First-principles data

At the rigid-ion Morse (force field) level, CaO4Zn3 (space group #38) shows a bulk modulus of 116 GPa.
At the DFT-PBE level, Mg7SeTe6 (space group #166) shows a calculated smallest direct gap of 1.050 eV.
According to DFT-PBEsol, Cd3PbS2Se2 (space group #8) (-2% biaxial strain in the (100) plane) has a hole mass (harmonic mean over directions) of 0.802 m_e, an energy relative to the unstrained cell of 2.889 meV/atom and a mean in-plane stress, positive in tension of -0.485 GPa.
At the SevenNet-0 (machine-learned potential) level, HfO6SnSr2 (space group #83) shows a shear modulus (Hill average) of 84.89 GPa, a Young's modulus (Hill average) of 213.4 GPa, an elastic constant C11 of 230.7 GPa, an elastic constant C12 of 89.43 GPa, an elastic constant C13 of 94.74 GPa and an elastic constant C33 of 308.7 GPa.
At the r2SCAN+rVV10 level, In3GaTeSe3 (space group P3m1) shows a hole mass (harmonic mean over directions) of 0.169 m_e.
According to SevenNet-l3i5 (machine-learned potential), ordered AgIn0.5Al0.5O2 (space group #2) (C2/m order) has a volume of 13 Å³/atom.
According to DFT-PBE, Cd3STe5Zn3 (space group #8) has a mean electron effective mass of 0.09 m_e.
According to DFT (LDA), Ga2InSb3 (space group #186) has a bulk modulus of 51 GPa.
At the DFT-PBEsol level, AuCuSn8 (space group #21) (+3% shear strain between [100] and [001]) (remark: doubtful) shows a density of states within about 0.2 eV of the Fermi level of 0.455 states/eV per atom.
According to rev-vdW-DF2, β-AlCo has a volume of 11 Å³/atom.
According to non-SCC DFTB (tight binding), α-cristobalite O2Si (+3.6% biaxial strain in the (001) plane) has a volume of 15 Å³/atom. Experimentally, unstrained O2Si (P41212) has a volume of 14.40 Å³/atom (338 K, diffraction).
At the AM05 level, SiGe2 (space group P-6m2) shows a formation energy of 0.0 eV/atom.
According to DFT-PBEsol, MnRbTe2 (space group #119) (-1.5% biaxial strain in the (001) plane) has a volume of 33 Å³/atom.
At the LAK level, Ba2IN (space group #166) shows a volume of 34 Å³/atom.
According to DFT-PBEsol, spinel Al2CdO4 (+0.8% uniaxial strain along [001]) has a static dielectric constant of 9.
At the DFT-PBEsol level, ordered Hf0.5Zr0.5O2 (space group #11) (on the lattice of HfTiO4) shows a lowest optical phonon at the zone centre (negative if imaginary) of 47.55 cm⁻¹, a mean electronic relative permittivity of 3.340 and a long-wavelength refractive index (mean over directions) of 1.828.